Within r2SCAN, SnGe (space group P63mc) is found to have a mean density of states in a window of roughly ±0.2 eV centred on E_F of 0.018 states/eV per atom, a shear modulus (VRH average) of 36.04 GPa, a Hill Young's modulus E_H of 88.69 GPa, an E − E(P21) of -110.5 meV per atom, a Poisson's ratio (Voigt–Reuss–Hill average) of 0.230 and an empirically estimated Vickers hardness of 5.442 GPa. In2NbSbO8 (space group P2) was studied in PBEsol, where its mean distance d_avg of the 6 nearest atoms from the Sb site equals 2.009 angstrom. Ba2AgAu4Sb3 (space group P-4m2) was studied in HSE06 (remark: doubtful: it includes the strain energy of another functional's geometry), where its formation energy from the elements equals -0.64 eV per atom. NaBiSTe (space group R3m) was studied in SevenNet-0 (machine-learned potential), where its shear modulus (VRH average) equals 11.86 GPa, its Hill Young's modulus E_H equals 31.17 GPa, its single-crystal elastic constant C11 equals 52.13 GPa, its single-crystal elastic constant C12 equals 23.02 GPa, its single-crystal elastic constant C13 equals 17.96 GPa and its single-crystal elastic constant C33 equals 35.38 GPa. Pd8HgGe2 (space group C2/m) was studied in r2SCAN, where its mean density of states in a window of roughly ±0.4 eV centred on E_F equals 0.385 states/eV per atom. rocksalt zinc telluride (space group Fm-3m) was studied in SCAN, where its mean density of states in a window of roughly ±0.2 eV centred on E_F equals 0.483 states/eV per atom and its Fermi velocity averaged over the Fermi surface equals 6.567 10⁵ m/s. FePdNi (space group Amm2) was studied in PBEsol, where its mean density of states in a window of roughly ±0.2 eV centred on E_F equals 0.813 states/eV per atom, its spin polarization P close to the Fermi level equals -68.66 % and its maximum local spin moment equals 2.897 μ_B. Within rVV10, ε-dititanium nitride (-1.2% biaxial strain in the (100) plane) is found to have a mean density of states in a window of roughly ±0.2 eV centred on E_F of 0.491 states/eV per atom, an E_strained − E_unstrained of 3.219 meV per atom and an average in-plane stress (tensile positive) of -3.350 GPa. Within HISS, Au8Zn2Tl (space group C2/m) is found to have a mean density of states in a window of roughly ±0.4 eV centred on E_F of 0.220 states/eV per atom. carbon dioxide (space group P6222) was studied in AFQMC, where its atomisation energy per atom equals 4.953 eV per atom. copper (space group Fm-3m) was studied in GFN1-xTB (tight binding), where its cell volume per atom equals 14.0 A^3/atom. Experiment gives it a volume of 11.58 Å³/atom (diffraction). Cs2TaSBr5 (space group I4mm) was studied in GW (G0W0@r2SCAN), where its calculated E_g^dir equals 4.162 eV. hexagonal moly disilicide was studied in TPSS, where its cell volume per atom equals 13.3 A^3/atom. Experiment gives MoSi2 (I4/mmm) a volume of 13.42 Å³/atom (diffraction). Within HSE06+D3, CAuClSe (space group Cmcm) (-1.5% biaxial strain in the (010) plane) is found to have a calculated band gap E_g of 2.93 eV. MgHgSn2P4 (space group I-4) was studied in HSEsol, where its calculated E_g^dir equals 1.237 eV. TiTa2Se4 (space group C2/m) was studied in PET-OMat-S (machine-learned potential), where its cell volume per atom equals 19.8 A^3/atom.